Calculated properties

Formula	Space group	System	Theory	Remark	Result	expt.
Ga3AlO6	Cm, No. 8	+1.5% strain along the [001] axis, no transverse cell relaxation	HSE06@PBE	-	calculated VBM–CBM gap 4.05 eV	Al0.5Ga1.5O3 (alloy, monoclinic beta, C2/m): band gap = 5.15 eV (film, XPS energy loss onset)
TiNbSi2	Cmmm, No. 65	under biaxial strain of +2.4% in the (001) plane, other dimensions fixed	LAK	-	density of states N(E) averaged over approximately EF ± 0.2 eV 0.462 states/eV per atom; ΔE vs. the undeformed cell 16.35 meV per atom; mean in-plane normal stress in the tension-positive convention 6.850 GPa	-
GeBiSbTe4	C2/m	+1% biaxial strain in the (001) plane	PBE	-	longest Bi–X distance (X = first-shell neighbor) 3.409 Å; perpendicular strain ε⊥ along the (001) normal -0.726 %	-
Hf2ZrSe3Te3	P3m1, No. 156	biaxially strained by -1% in the (0001) plane	PBE+D3(BJ)	-	perpendicular strain ε⊥ along the (0001) normal 0.406 %	-
WGeSi	Ibam, No. 72	-	r2SCAN	-	longest Si–X distance (X = first-shell neighbor) 2.722 Å	-
Bi2Se3O10	C2/c, No. 15	biaxially strained by -3.6% in the (001) plane	PET-MAD-S 1.6 (machine-learned potential)	-	ΔE vs. the undeformed cell 9.139 meV per atom; mean in-plane normal stress in the tension-positive convention -2.970 GPa	-
Li6SiWS8	P-42m, No. 111	-	PBE	-	B0 10 GPa	-
Ta2MoHg	Fm-3m, No. 225	at p = 12 GPa	LDA	-	lowest optical-branch frequency at the BZ center (negative for an imaginary mode) 132.2 cm-1	-
Ta2Cu	P4/mmm	-	PW91	without LO-TO splitting	highest-frequency Γ mode without LO–TO splitting 238 cm-1	-
CdZn4Se5	R3m	-1.5% biaxial strain in the (0001) plane	PBEsol	-	calculated direct band gap 0.759 eV	Cd0.2Zn0.8Se (alloy, zincblende, F-43m): band gap = 2.37 eV (film, 300 K, spectroscopic ellipsometry)
SnCdO2	P4mm, No. 99	-	PBE+D3(BJ)	doubtful	c-axis lattice parameter 4.326 Å	-
In2Al4NSb5	P3m1	at 3 GPa	PBEsol	-	a-axis lattice constant 4.176 Å; c-axis lattice parameter 20.82 Å; D_calc 5.074 g/cc; avg. NN distance rNN 2.479 Å; shortest bond length from Al to its first coordination sphere 1.843 Å; longest Al–X distance (X = first-shell neighbor) 2.634 Å	-
HfZrO4	P-4m2, No. 115	-	SCAN	-	calculated VBM–CBM gap 4.77 eV	-
TaWMo2Se8	Cm, No. 8	uniaxial [010] strain of +1.5%	PBE+D3(BJ)	-	ΔE vs. the undeformed cell 2.251 meV per atom; stress along the uniaxial loading direction (positive for tension) 2.420 GPa	-
Na	Im-3m	-	PBE	-	cell volume per atom 37.0 Å3/atom	volume = 37.98 Å³/atom (78 K, diffraction)
NiSi	Pmmn, No. 59	-	r2SCAN	-	formation enthalpy -0.41 eV atom⁻¹	NiSi (Pnma): formation enthalpy = -86.1 kJ/mol, or -0.446 eV/atom (298 K)
ZnTe	P6_3mc, No. 186	-	PBEsol	-	a-axis lattice constant 4.288 Å; c-axis lattice parameter 21.05 Å; D_calc 5.734 g/cc; avg. NN distance rNN 2.626 Å; shortest bond length from Zn to its first coordination sphere 2.624 Å; longest Zn–X distance (X = first-shell neighbor) 2.636 Å	ZnTe (F-43m): density = 5.65 g/cm³
NbN	Fm-3m, No. 225	-	LDA	-	B0 352 GPa	bulk modulus = 348 GPa
NaBa2Ta3O10	P4/mmm	-	PBE	doubtful: the cell is unstable against strain in DFT	C11 270.3 GPa; C12 37.70 GPa; C13 59.69 GPa; C33 92.15 GPa; C44 -393.2 GPa	-
InGa2PBi2	I-4m2, No. 119	-	PBEsol	-	cell volume per atom 29.2 Å3/atom	-
AgCuCl2	R-3m, No. 166	-	PBE	doubtful: it includes the strain energy of another functional's geometry	formation enthalpy -0.31 eV atom⁻¹	-
InGaAl2Se6	Pm, No. 6	shear strain of +3% between the [001] and [010] directions	PW91	-	calculated VBM–CBM gap 0.87 eV	-
W3SnSSe7	P3m1	-0.8% biaxial strain in the (0001) plane	GFN1-xTB (tight binding)	doubtful: it relaxed to a cell whose proportions differ from the given one's by over 8%	density of states N(E) averaged over approximately EF ± 0.4 eV 0.167 states/eV per atom; ΔE vs. the undeformed cell 1.322 meV per atom; mean in-plane normal stress in the tension-positive convention -1.228 GPa	-
Cd3HgS4	P3m1, No. 156	-	r2SCAN	-	effective mass of electrons 0.11 m0	-
In2GaAlO6	P-6m2, No. 187	-	SevenNet-0+D3(BJ) (machine-learned potential)	-	lowest optical-branch frequency at the BZ center (negative for an imaginary mode) 83.27 cm-1	-
β-GaAlO3	-	biaxially strained by +2.4% in the (010) plane	PBE	-	hole effective mass (harmonic mean over directions) 4.870 m0; ΔE vs. the undeformed cell 13.41 meV per atom; mean in-plane normal stress in the tension-positive convention 8.780 GPa	-
Cu2CdTiTe4	I-42m, No. 121	uniaxial [110] strain of +1%	PBEsol	doubtful: the gap is so narrow that the bands may be inverted	effective mass of electrons 0.71 m0	-
T2-MgAl2C2	P-3m1, No. 164	-	HSE06@PBE	-	calculated VBM–CBM gap 2.46 eV	-
Lu3Co6Ni2Ga	P63/mmc	-	PBE	-	magnetization M 0.57 μ_B/atom	-
PtAl7	R-3m, No. 166	-	PET-OMat-S (machine-learned potential)	-	formation enthalpy -0.19 eV atom⁻¹	-
AlBN2	P-4m2	+2% biaxial strain in the (100) plane	PBE	without LO-TO splitting	highest-frequency Γ mode without LO–TO splitting 901 cm-1	-
MgInAlO4	R3m	-	MACE-MPA-0 (machine-learned potential)	-	Voigt–Reuss–Hill shear modulus 66.60 GPa; Young's modulus (Voigt–Reuss–Hill average) 174.6 GPa; C11 236.1 GPa; C12 119.4 GPa; C13 104.1 GPa; C33 257.4 GPa	-